Task: estimate the PET-OMat-S (machine-learned potential) result for Pb2Zn2STe3 (#6).
Answer: average volume per atom 31.0 Å³ per atom

Task: estimate the DFT-PBEsol result for AlRh (Cmmm).
Answer: average volume per atom 13.1 Å³ per atom

Q: What does PET-MAD-S 1.6 (machine-learned potential) give for GaAl3As2Sb2 (#115)?
A: The average volume per atom is 25.9 Å³ per atom.

Task: estimate the DFT-r2SCAN result for Cd3Ge3S2Se2Te2 (#8).
Answer: average volume per atom 23.9 Å³ per atom

Q: What does DFT-PBEsol give for ZnGa2Se2S2 (C2)?
A: The average volume per atom is 21.8 Å³ per atom.

Q: What does SevenNet-0 (machine-learned potential) give for Co5Pt (#65)?
A: The average volume per atom is 11.7 Å³ per atom.

Task: estimate the r²SCAN+SOC result for Zn2HgTe3 (#24).
Answer: average volume per atom 27.7 Å³ per atom

Task: estimate the SG4 result for Cu2CdPbS2Se2 (C2).
Answer: average volume per atom 23.1 Å³ per atom

Q: What does TPSS give for Li2MgPbSe3S (#1)?
A: The average volume per atom is 26.0 Å³ per atom.

Task: estimate the PET-OMat-S (machine-learned potential) result for Au3TeSe3Br (#160).
Answer: average volume per atom 30.4 Å³ per atom

Q: What does DFT (LDA) give for Si4CGe3 (#38)?
A: The average volume per atom is 18.2 Å³ per atom.

Task: estimate the rVV10 result for Hf2VS3Se3 (P3m1).
Answer: average volume per atom 22.6 Å³ per atom

Task: estimate the r²SCAN+rVV10 result for Cd2HgSe3 (Cm).
Answer: average volume per atom 28.6 Å³ per atom

Q: What does MS2 give for NbOsAs (#216)?
A: The average volume per atom is 17.5 Å³ per atom.

Q: What does DFT (LDA) give for Sc2SbBi (#194) (at a pressure of 4 GPa)?
A: The average volume per atom is 23.8 Å³ per atom.

Task: estimate the DFT-r2SCAN result for NaIn3P2Te2 (#115) ((001) in-plane biaxial strain of -2%).
Answer: average volume per atom 30.7 Å³ per atom

Task: estimate the DFT-PBEsol result for HfV2 (I4/mmm).
Answer: average volume per atom 15.8 Å³ per atom
Measurements on HfV2 (Fd-3m) find a volume of 16.97 Å³/atom (diffraction).

Q: What does DFT-HSE06 give for LuMo2Si2 (#139)?
A: The average volume per atom is 17.0 Å³ per atom.

Q: What does r²SCAN-L give for ZnPtAl5 (P4/mmm)?
A: The average volume per atom is 16.5 Å³ per atom.

Task: estimate the DFT-PBEsol result for IrNi2GaB (#123).
Answer: average volume per atom 11.7 Å³ per atom

Q: What does PET-MAD-S 1.6 (machine-learned potential) give for CdCuTeF (#129)?
A: The average volume per atom is 18.3 Å³ per atom.

Q: What does r²SCAN+SOC give for GePb3C3Sn (#160)?
A: The average volume per atom is 21.4 Å³ per atom.

Q: What does DFT-PBEsol give for Ba3PCl3 (#221)?
A: The average volume per atom is 35.8 Å³ per atom.

Q: What does DFT-HSE06 give for Ca2Pd3Ga (#166)?
A: The average volume per atom is 19.0 Å³ per atom.

Task: estimate the SevenNet-l3i5 (machine-learned potential) result for Rb3BiF6 (#146).
Answer: average volume per atom 23.0 Å³ per atom

Task: estimate the GFN1-xTB (tight binding) result for cubic diamond (C) (+1.2% [111] uniaxial strain).
Answer: average volume per atom 5.6 Å³ per atom
Experimentally, unstrained C (Fd-3m) has a volume of 5.67 Å³/atom (293 K, diffraction).

Q: What does DFT-PBEsol give for Ba2GaSi5In2 (#38)?
A: The average volume per atom is 22.7 Å³ per atom.

Q: What does WC give for K2MgH4 (#139)?
A: The average volume per atom is 15.2 Å³ per atom.
When it is measured, the volume is 15.82 Å³/atom (diffraction).

Task: estimate the GFN1-xTB (tight binding) result for rock-salt GeC (Fm-3m).
Answer: average volume per atom 10.6 Å³ per atom

Task: estimate the vdW-DF-cx result for PdGeSe4 (#10).
Answer: average volume per atom 22.2 Å³ per atom

Task: estimate the PET-OMat-S (machine-learned potential) result for YLu3Al4 (#229).
Answer: average volume per atom 22.2 Å³ per atom

Task: estimate the DFT-PBEsol result for BaPtGaSn2 (#42).
Answer: average volume per atom 24.6 Å³ per atom